Calculations on Pb2HfTiO6 [No. 25] with r²SCAN (remark: doubtful: it includes the strain energy of another functional's geometry) yield an energy of formation of -2.7 eV per atom.

With optB86b-vdW, we obtain for AlB2-type ScB2 [P6/mmm] a lowest optical phonon at the zone centre (negative if imaginary) of 419.9 cm⁻¹.

Calculations on a nanosheet of ZrSn2S6 (under an in-plane biaxial strain of -1%) with HSE06@PBE yield an ionization potential of 7.2 eV.

With LDA, we obtain for CoNiB [No. 69] (biaxial ε∥ = -3.6%, (100) plane) a computed band gap of 0.0 eV.

Calculations on Fe3CoB4 [No. 44] with PBEsol yield a density of states within about 0.4 eV of the Fermi level of 0.649 states/eV per atom, a spin polarisation near the Fermi level of -45.85 % and a largest spin moment on one atom of 1.485 μB.

With PBEsol, we obtain for MgZnO2 [P3m1] (+0.75% uniaxial strain along [0001]) a mean transverse strain of -0.236 %.

With PBEsol, we obtain for Sc2In [No. 194] a density of 5.112 g/cm³, a mean distance to the nearest neighbour of 2.949 Å, a lattice constant a of 4.981 Å, a lattice constant c of 6.190 Å and a mean distance from the Sc site to its first shell of neighbours of 3.192 Å. Experiment gives it a = 5.05, c = 6.3 Å (powder).

With PW91, we obtain for Al4P3As [No. 38] a hole mass (harmonic mean over directions) of 0.305 m_e.

Calculations on L12 LuAl3 [Pm-3m] with PET-OMAD-S (machine-learned potential) yield a bulk modulus of 64 GPa.

With LAK, we obtain for Fe3TeO6 [No. 148] (remark: not the ground state) a density of states within about 0.4 eV of the Fermi level of 0.267 states/eV per atom, a spin polarisation near the Fermi level of -91.26 % and a largest spin moment on one atom of 3.740 μB.

With PBEsol, we obtain for TiTaAlC [No. 164] a lattice constant a of 3.056 Å, a lattice constant c of 13.76 Å, a density of 7.994 g/cm³ and a mean distance to the nearest neighbour of 2.310 Å.

With PET-OMAD-S (machine-learned potential), we obtain for In2Al2PSbAs2 [No. 5] a shear modulus (Hill average) of 28.51 GPa, a Young's modulus (Hill average) of 73.66 GPa, a Poisson's ratio (Hill average) of 0.292, a Vickers hardness (empirical estimate) of 4.305 GPa, a longitudinal speed of sound in a polycrystal of 4.557 km/s and a transverse speed of sound in a polycrystal of 2.470 km/s.

Calculations on rock-salt SrS with PBEsol yield a density of 3.715 g/cm³, a mean distance to the nearest neighbour of 2.991 Å, a lattice constant a of 5.981 Å and a mean distance from the S site to its 6 nearest neighbours of 2.991 Å. When SrS (Fm-3m) is measured, the density is 3.643 g/cm³ and a = 6.02 Å.

Calculations on NiCoO2 [R-3m] with PBE (remark: doubtful) yield a density of states within about 0.2 eV of the Fermi level of 0.425 states/eV per atom and a mean Fermi velocity of 2.351 10⁵ m/s.

Calculations on MnI2 [P-3m1] with LDA (remark: not the ground state) yield a lowest optical phonon at the zone centre (negative if imaginary) of 69.79 cm⁻¹.

Calculations on CoCuAl2 [No. 225] (lattice parameters set to RhCuAl2 values) with PBE yield a density of states within about 0.2 eV of the Fermi level of 0.589 states/eV per atom, a mean Fermi velocity of 5.038 10⁵ m/s, a largest spin moment on one atom of 0.000 μB, a Drude plasma energy (mean over directions) of 5.733 eV and a resistivity times mean free path, ρλ (mean over directions) of 8.471 10⁻¹⁶ Ω m².

With PET-MAD-S 1.6 (machine-learned potential), we obtain for Al3NSb2 [No. 156] a volume of 22 Å³ per atom.

Calculations on HfGeTa2O8 [No. 25] with r²SCAN+rVV10 yield a density of 8.955 g/cm³, a mean distance to the nearest neighbour of 2.008 Å, a lattice constant a of 3.382 Å, a lattice constant b of 3.644 Å, a lattice constant c of 11.15 Å and a mean distance from the Ta site to its 4 nearest neighbours of 1.963 Å.

With LDA, we obtain for alpha-AlH3 (-2.4% biaxial (0001) strain at constant perpendicular cell length) a mean electron mass of 0.32 electron masses.

With PBEsol, we obtain for TaWN2 [P-6m2] (-1.5% biaxial strain in the (10-10) plane) a volume of 10 Å³ per atom.

With PBEsol, we obtain for a sheet of ZrSSe (remark: without LO-TO splitting) a top optical phonon of 332 cm⁻¹.

Calculations on TiSiC2 [No. 160] (lattice parameters set to HfSiC2 values) with PBEsol (remark: without LO-TO splitting) yield a top optical phonon of 644 cm⁻¹.

Calculations on InAl3Sb4 [No. 25] with LDA yield a density of states within about 0.2 eV of the Fermi level of 0.619 states/eV per atom.

With PET-MAD-S 1.6 (machine-learned potential), we obtain for PbZnS2 [No. 156] (remark: doubtful: it relaxed to a cell whose proportions differ from the given one's by over 8%) a volume of 24 Å³ per atom.

With PBE, we obtain for Fe6GaSn [No. 187] (AFM, alternating (0001) planes) a volume of 13 Å³ per atom.

With r²SCAN, we obtain for BaSnN3 [Pm-3m] (at 6 GPa) a volume of 15 Å³ per atom.

With PBE0@PBE, we obtain for a nanosheet of HfNBr (under an in-plane biaxial strain of +2%) an ionization potential of 7.3 eV.

Calculations on InGa2As2Sb [P3m1] (+2% biaxial strain in the (10-10) plane, other dimensions held) with PBE+D3 (remark: doubtful) yield a density of states within about 0.2 eV of the Fermi level of 0.028 states/eV per atom.

Calculations on NaLiGe2 [No. 5] with PET-OMAD-S (machine-learned potential) yield a volume of 20 Å³ per atom.

With PBEsol, we obtain for Y6InAlN8 [No. 12] (uniaxially strained by +1.5% along [100], zero transverse strain) (remark: without LO-TO splitting) a top optical phonon of 592 cm⁻¹.

Calculations on LiCuCl2 [No. 123] with PBE yield a density of 3.444 g/cm³, a mean distance to the nearest neighbour of 2.570 Å, a lattice constant a of 3.642 Å, a lattice constant c of 5.140 Å and a mean distance from the Cl site to its 6 nearest neighbours of 2.573 Å.

Calculations on InCu7O4 [No. 12] with r²SCAN yield a shortest distance from O to its first shell of neighbours of 1.827 Å and a longest distance from O to its first shell of neighbours of 1.857 Å.